DFT results

According to r2SCAN, KI₂ (R3̄m) has a calculated density of 2.863 g/cm^3, a mean NN distance of 3.207 Å, an a of 5.641 Å, a unit cell dimension c of 36.98 Å and a mean distance between the I site and its first-shell neighbors of 3.092 Å.
According to r2SCAN, Zr2CAs (P63/mmc) has a calculated density of 6.775 g/cm^3, a mean NN distance of 2.470 Å, an a of 3.493 Å, a unit cell dimension c of 12.50 Å and an avg. NN distance at the Zr site (3 neighbors) of 2.378 Å.
According to r2SCAN, Mg2ZnBi2 (P3m1) has a calculated density of 6.662 g/cm^3, a mean NN distance of 2.904 Å, an a of 4.538 Å, a unit cell dimension c of 7.436 Å and an avg. NN distance at the Bi site (7 neighbors) of 2.979 Å.
At the PBEsol level, Mn₂SrP₂ (P3̄m1) shows a calculated density of 4.974 g/cm^3, a mean NN distance of 2.382 Å, an a of 3.767 Å, a unit cell dimension c of 7.046 Å and an avg. NN distance at the Sr site (6 neighbors) of 3.009 Å.
At the r2SCAN level, SrGa2O4 (P21) shows a calculated density of 4.775 g/cm^3, a mean NN distance of 1.931 Å, an a of 5.317 Å, a lattice constant b of 8.984 Å, a unit cell dimension c of 8.495 Å and a ∠(a, c) of the conventional cell of 93.76 °.
Measurements on AlNi2Ta (Fm-3m) find a = 5.96 Å. According to r2SCAN, Heusler AlNi₂Ta has a calculated density of 10.34 g/cm^3, a mean NN distance of 2.570 Å, an a of 5.935 Å and an avg. NN distance at the Ni site (8 neighbors) of 2.570 Å.
At the r2SCAN level, ordered Ba₀.₅Sr₁.₅MgP₂ (Cm) shows a calculated density of 3.408 g/cm^3, a mean NN distance of 2.793 Å, an a of 16.30 Å, a lattice constant b of 4.353 Å, a unit cell dimension c of 7.869 Å and a ∠(a, c) of the conventional cell of 90.83 °.
As measured, LaGe2 (I41/amd) has a density of 7.059 g/cm³ (α-ThSi2 type, pycnometric) and a = 4.321, c = 14.209 Å (α-ThSi2 type). At the r2SCAN level, α-ThSi2-type LaGe2 (I41/amd) shows a calculated density of 6.525 g/cm^3, a mean NN distance of 2.793 Å, an a of 4.302 Å, a unit cell dimension c of 15.63 Å and an avg. NN distance at the Ge site (3 neighbors) of 2.545 Å.
At the r2SCAN level, Nb8In (Fmmm) shows a calculated density of 8.610 g/cm^3, a mean NN distance of 2.833 Å, an a of 4.677 Å, a lattice constant b of 9.936 Å, a unit cell dimension c of 14.24 Å and an avg. NN distance at the In site (14 neighbors) of 3.072 Å.
According to r2SCAN+D3(BJ), BiAsTe₂S (P2/m) has a calculated density of 6.540 g/cm^3, a mean NN distance of 2.780 Å, an a of 7.166 Å, a lattice constant b of 4.075 Å, a unit cell dimension c of 10.23 Å and a ∠(a, c) of the conventional cell of 103.7 °.
According to PBEsol, ZnSr₂Si₃ (Cm) has a calculated density of 4.150 g/cm^3, a mean NN distance of 2.660 Å, an a of 10.58 Å, a lattice constant b of 4.285 Å, a unit cell dimension c of 7.162 Å and a ∠(a, c) of the conventional cell of 126.8 °.
According to r2SCAN, SnMg₃K₂P₄ (C222) has a calculated density of 2.534 g/cm^3, a mean NN distance of 2.768 Å, an a of 6.060 Å, a lattice constant b of 14.04 Å, a unit cell dimension c of 6.066 Å and an avg. NN distance at the Sn site (4 neighbors) of 2.550 Å.
According to r2SCAN, LaSc2In2N5 (C2/m) has a calculated density of 6.563 g/cm^3, a mean NN distance of 2.264 Å, an a of 10.87 Å, a lattice constant b of 3.343 Å, a unit cell dimension c of 8.322 Å and a ∠(a, c) of the conventional cell of 117.8 °.
Experiment gives GeSe2 (orthorhombic) a density of 4.345 g/cm³. According to PBEsol, GeSe₂ (germanium(IV) selenide) (I4₁/amd) has a calculated density of 6.098 g/cm^3, a mean NN distance of 2.632 Å, an a of 5.426 Å, a unit cell dimension c of 8.530 Å and an avg. NN distance at the Se site (3 neighbors) of 2.717 Å.
At the r2SCAN level, HgCu₂O₃ (R3̄m) shows a calculated density of 9.039 g/cm^3, a mean NN distance of 2.050 Å, an a of 3.077 Å, a unit cell dimension c of 25.26 Å and an avg. NN distance at the Cu site (6 neighbors) of 2.081 Å.
According to r2SCAN, ScAcK₂Se₄ (P2/m) has a calculated density of 4.523 g/cm^3, a mean NN distance of 2.971 Å, an a of 7.461 Å, a lattice constant b of 4.296 Å, a unit cell dimension c of 8.018 Å and a ∠(a, c) of the conventional cell of 107.9 °.
According to r2SCAN, KCd2InSe2S2 (Fmm2) has a calculated density of 4.328 g/cm^3, a mean NN distance of 2.585 Å, an a of 9.067 Å, a lattice constant b of 9.801 Å, a unit cell dimension c of 10.38 Å and an avg. NN distance at the K site (4 neighbors) of 3.078 Å.
At the rVV10 level, PCl₂Br (P1) shows a calculated density of 2.516 g/cm^3, a mean NN distance of 2.148 Å, an a of 4.277 Å, a lattice constant b of 5.415 Å, a unit cell dimension c of 6.145 Å and an avg. NN distance at the P site (3 neighbors) of 2.165 Å.
At the r2SCAN level, AlCoIrSc (F4̄3m) shows a calculated density of 9.522 g/cm^3, a mean NN distance of 2.635 Å, an a of 6.085 Å and an avg. NN distance at the Sc site (8 neighbors) of 2.635 Å.
At the r2SCAN level, BiAuSr (P6̄m2) shows a calculated density of 8.907 g/cm^3, a mean NN distance of 3.052 Å, an a of 4.808 Å, a unit cell dimension c of 4.596 Å and an avg. NN distance at the Au site (3 neighbors) of 2.776 Å.
According to PBEsol, PtFrCl₅F (Cm) has a calculated density of 4.669 g/cm^3, a mean NN distance of 2.355 Å, an a of 11.40 Å, a lattice constant b of 6.619 Å, a unit cell dimension c of 6.966 Å and a ∠(a, c) of the conventional cell of 123.7 °.
According to r2SCAN+D3(BJ), Ca₂SCl₂ (P3̄m1) has a calculated density of 2.397 g/cm^3, a mean NN distance of 2.752 Å, an a of 4.054 Å, a unit cell dimension c of 8.912 Å and an avg. NN distance at the Ca site (6 neighbors) of 2.791 Å.
At the r2SCAN+D3(BJ) level, MoReSSe₃ (P3m1) shows a calculated density of 7.837 g/cm^3, a mean NN distance of 2.480 Å, an a of 3.256 Å, a unit cell dimension c of 12.72 Å and an avg. NN distance at the Re site (6 neighbors) of 2.510 Å.
In the lab, BNbO4 (zircon type, I41/amd) shows a density of 5.27 g/cm³ (X-ray density). According to HSE06, BNbO₄ (I4̄) has a calculated density of 2.572 g/cm^3, a mean NN distance of 1.517 Å, an a of 5.351 Å, a unit cell dimension c of 7.562 Å and an avg. NN distance at the Nb site (4 neighbors) of 1.820 Å.
At the PBEsol level, FeIn2Si (P63/mmc) shows a calculated density of 7.352 g/cm^3, a mean NN distance of 2.581 Å, an a of 4.041 Å, a unit cell dimension c of 10.01 Å and an avg. NN distance at the In site (11 neighbors) of 2.949 Å.
At the PBEsol level, ordered Cd₁.₅Zn₀.₅SnO₃ (C2) shows a calculated density of 6.071 g/cm^3, a mean NN distance of 2.091 Å, an a of 9.629 Å, a lattice constant b of 6.808 Å, a unit cell dimension c of 6.219 Å and a ∠(a, c) of the conventional cell of 99.01 °.
According to PBEsol, SnHgBa (P6̄m2) has a calculated density of 7.615 g/cm^3, a mean NN distance of 3.099 Å, an a of 4.829 Å, a unit cell dimension c of 4.930 Å and an avg. NN distance at the Hg site (3 neighbors) of 2.788 Å.
At the r2SCAN level, BeCa₇ (P6̄m2) shows a calculated density of 1.585 g/cm^3, a mean NN distance of 3.696 Å, an a of 7.603 Å, a unit cell dimension c of 6.060 Å, a mean interatomic distance between beryllium and its 12 nearest neighbouring atoms of 3.745 Å and a mean interatomic distance between calcium and its 12 nearest neighbouring atoms of 3.776 Å.
At the r2SCAN level, Zn₂LaSrSb₂ (P3̄m1) shows a calculated density of 6.099 g/cm^3, a mean NN distance of 2.875 Å, an a of 4.443 Å, a unit cell dimension c of 9.569 Å and an avg. NN distance at the Zn site (3 neighbors) of 2.685 Å.
At the HSE06 level, ordered Cd₀.₈Hg₀.₂Se₀.₂Te₀.₈ (R3m) shows a calculated density of 6.050 g/cm^3, a mean NN distance of 2.784 Å, an a of 4.584 Å, a unit cell dimension c of 56.09 Å and an avg. NN distance at the Hg site (4 neighbors) of 2.827 Å.
According to HSE06, lithium niobate-type zinc metagermanate has a calculated density of 6.527 g/cm^3, a mean NN distance of 1.891 Å, an a of 5.012 Å, a unit cell dimension c of 13.05 Å and a mean interatomic distance between germanium and its 3 nearest neighbouring atoms of 1.868 Å.
At the r2SCAN level, GaIn₆LuN₈ (P3m1) shows a calculated density of 7.139 g/cm^3, a mean NN distance of 2.123 Å, an a of 3.519 Å, a unit cell dimension c of 22.68 Å and an avg. NN distance at the Lu site (4 neighbors) of 2.168 Å.